First-principles data

half-Heusler ScNiSb [F4̄3m]
functional: LDA
remark: doubtful: the gap is so narrow that the bands may be inverted
electron effective mass: 0.84 mₑ

CaFe2Sb3O8 [Ama2]
functional: PBE+U
lattice parameter along the a axis: 6.301 angstrom
lattice parameter b: 12.05 angstrom
c: 12.04 angstrom

ordered Ba₀.₅Sr₀.₅HfO₃ [Cmmm]
functional: LAK
remark: doubtful: it includes the strain energy of another functional's geometry
ΔEf: -3.73 eV per atom

GeSe, sheet
functional: LDA
remark: without LO-TO splitting
top zone-centre optical mode: 237 1/cm

BAlAsN [P3m1]
functional: LDA
bulk modulus B0: 156 GPa

CoTiSbO₆ [P4₂nm]
functional: r2SCAN
net spin moment: 0.00 μB/atom

inverse perovskite Ba₃PbO [Pm3̄m]
functional: HSE06
calculated electronic band gap: 0.00 eV

AgAlO₂ [Pna2₁], +2.4% biaxial strain parallel to (010), zero out-of-plane strain
functional: MACE-MPA-0 (machine-learned potential)
E_strained − E_unstrained: 9.601 meV atom⁻¹
mean biaxial stress (tension positive): 4.611 GPa

CaTi₄O₈ [R3̄m]
functional: r2SCAN
calculated electronic band gap: 0.00 eV

cubic perovskite BaMoO₃
functional: PBEsol
lattice parameter along the a axis: 4.011 angstrom
D_calc: 7.237 g/cc
average nearest-neighbor distance: 2.172 angstrom
experiment: a = 4.04 Å (perovskite type), density 7.079 g/cm³ (perovskite type, X-ray cell volume)

AlBN₂ [P3m1], -3% biaxial strain parallel to (0001), zero out-of-plane strain
functional: PBEsol
remark: without LO-TO splitting
top zone-centre optical mode: 1183 1/cm

NiCuSn₂ [Pmma]
functional: SevenNet-l3i5 (machine-learned potential)
bulk modulus B0: 93 GPa

K₂TeOF₄ [Cmcm]
functional: PBEsol
volume per atom: 17.9 Å³ per atom
experiment: volume 17.95 Å³/atom (diffraction)

Ta3VSe8, sheet
functional: LDA
remark: doubtful
maximum local spin moment: 0.258 μB

ordered AlP₀.₅As₀.₂₅Sb₀.₂₅ [Pmm2]
functional: PBE
volume per atom: 23.6 Å³ per atom

ordered PbZr₀.₅Ti₀.₅O₃ [I4mm], (001) biaxial strain, ε = +0.75%
functional: PBEsol
lattice parameter along the a axis: 5.711 angstrom
c: 8.221 angstrom
D_calc: 8.044 g/cc
average nearest-neighbor distance: 2.058 angstrom
minimum first-shell coordination distance d_min of Zr: 1.953 angstrom
longest Zr–X distance (X = first-shell neighbor): 2.296 angstrom

TaNbMo2 [Cmm2]
functional: MACE-MPA-0 (machine-learned potential)
remark: without LO-TO splitting
top zone-centre optical mode: 230 1/cm

TaTi₇Si₈ [Pmmm]
functional: vdW-DF2
volume per atom: 15.9 Å³ per atom

Li₂CuBr₃ [P3̄m1]
functional: PBE+D3(BJ)
volume per atom: 19.5 Å³ per atom

ordered Zr₀.₅Ti₀.₅N [P6̄m2], (0001) biaxial strain, ε = +0.75%
functional: PET-OMAD-S (machine-learned potential)
remark: without LO-TO splitting
top zone-centre optical mode: 669 1/cm

ordered Sn₀.₂₅Ge₀.₅Si₀.₂₅O₂ [C2/m], under uniaxial strain of +1% in the [001] direction
functional: r²SCAN+rVV10
electron effective mass: 0.28 mₑ

Nb₅P₆ [P6₃/mcm]
functional: r2SCAN
electronic density of states near the Fermi level (within about 0.4 eV): 0.475 states/eV per atom

Hf4TiC2N3 [R3m], +1.5% uniaxial strain along [0001], other dimensions held
functional: PBEsol
electronic density of states near the Fermi level (within about 0.2 eV): 0.258 states/eV per atom
E_strained − E_unstrained: 3.968 meV atom⁻¹
σ_uniaxial (tensile > 0): 7.277 GPa

MoZrSe₄ [P6̄m2]
functional: rev-vdW-DF2
calculated electronic band gap: 0.00 eV